Simulation summary

Task: estimate the HSE06 hybrid DFT result for YAuOS in Cmme.
Answer: ρ 7.845 g/cm^3, mean distance to the closest neighbouring atom 2.320 Å, lattice constant a 5.574 Å, b 5.603 Å, lattice constant c 9.053 Å and average distance from the Y site to its 4 nearest neighbors 2.249 Å

Task: estimate the PET-OMAD-S (machine-learned potential) result for GaAl2NP2 in P3m1.
Answer: stiffness matrix element C44 40.62 GPa, isotropic Poisson ratio (VRH) 0.298, H_V (empirical estimate) 7.080 GPa, isotropic aggregate V_P 7.049 km/s, transverse elastic wave velocity in the polycrystal 3.780 km/s and θ_D from elastic constants 490.3 K

Q: What does PET-OMat-S (machine-learned potential) give for CuAl2AsS2 in I-4m2?
A: The bulk modulus K is 75 GPa.

Q: What does DFT (PBEsol) give for Ba2ZrSnN4 in I-4?
A: The average electron effective mass is 0.43 m0.

Task: estimate the DFT (PBEsol) result for TaCu2Zn3 in P4/mmm (remark: without LO-TO splitting).
Answer: ω_max(Γ) 224 cm-1

Q: What does r2SCAN meta-GGA give for Cu2ScAlSe4 in I-42m (biaxial ε_∥ = +1%, (001) plane)?
A: The strain perpendicular to the (001) plane is -1.447 %.

Task: estimate the DFT-LDA result for ScAgS2 in P-3m1.
Answer: bulk modulus K 96 GPa

Q: What does r2SCAN meta-GGA give for CuCdInS3 in Cm (remark: doubtful: the gap is so narrow that the bands may be inverted)?
A: The directional harmonic mean hole mass ⟨1/m_h*⟩⁻¹ is 0.246 m0.

Q: What does HSE06 hybrid DFT give for 1T-HfSe2 in P-3m1?
A: The calculated band gap E_g is 1.15 eV.
Experiment gives it a band gap of 1.24 eV (300 K, transmittance and thermoreflectance).

Task: estimate the GFN1-xTB (tight binding) result for Pb4ZnTeSe4 in I4/m.
Answer: minimum optical phonon frequency ω_min at the Γ point (imaginary modes negative) 41.38 cm-1

Q: What does DFT (PBEsol) give for Pt4Si3Ge5 in P-43m?
A: The cell volume per atom is 17.2 Å3/atom.

Task: estimate the DFT (PBEsol) result for Ti6AgSn2 in P-62m.
Answer: calculated band gap E_g 0.00 eV

Task: estimate the SevenNet-0+D3(BJ) (machine-learned potential) result for Pb3Zr2SnO9 in P3m1.
Answer: bulk modulus K 125 GPa

Q: What does HSE06 hybrid DFT give for Sc2TiN3 in I4/mmm?
A: The DOS near E_F (about ±0.2 eV) is 0.180 states/eV per atom, the G_VRH is 184.7 GPa, the VRH-averaged elastic modulus E is 441.0 GPa, the stiffness matrix element C11 is 482.6 GPa, the stiffness matrix element C12 is 112.8 GPa and the stiffness matrix element C13 is 122.7 GPa.

Q: What does DFT (PBEsol) give for VSe2 in P63/mmc (keeping the VS2 lattice)?
A: The total magnetic moment per atom is 0.18 Bohr magnetons per atom.

Task: estimate the DFT (PBEsol) result for SrPb5Te6 in C2/m (under 3 GPa).
Answer: cell volume per atom 32.0 Å3/atom

Task: estimate the SevenNet-l3i5+D3(BJ) (machine-learned potential) result for Be3Hg2ZnS6 in P3m1 (remark: without LO-TO splitting).
Answer: ω_max(Γ) 637 cm-1

Task: estimate the DFT (PBEsol) result for BaLa2YRu in P4/mmm.
Answer: bulk modulus K 41 GPa

Q: What does r2SCAN meta-GGA give for Pd2CuAl in I4/mmm?
A: The ρ_0λ within the basal plane is 14.15 10⁻¹⁶ Ω m² and the out-of-plane (c-axis) ρλ product is 6.923 10⁻¹⁶ Ω m².

Task: estimate the r2SCAN meta-GGA result for SnSi4Ge2C in Cm (biaxial ε_∥ = -3%, (001) plane) (remark: doubtful).
Answer: total energy per atom referenced to zero strain 16.00 meV per atom

Q: What does r2SCAN meta-GGA give for Cs2K2ZnSb2 in R-3m?
A: The directional harmonic mean hole mass ⟨1/m_h*⟩⁻¹ is 1.537 m0.

Task: estimate the DFT (PBEsol) result for LiCd2InTeSe3 in Cm (remark: doubtful).
Answer: static dielectric constant 10.3

Q: What does HSE06 hybrid DFT give for Nb2MoAl9 in Fmmm?
A: The ΔE_f is -0.45 eV per atom.

Task: estimate the DFT-LDA result for ordered AlAs0.5Sb0.5 in P3m1.
Answer: ΔE_f -0.27 eV per atom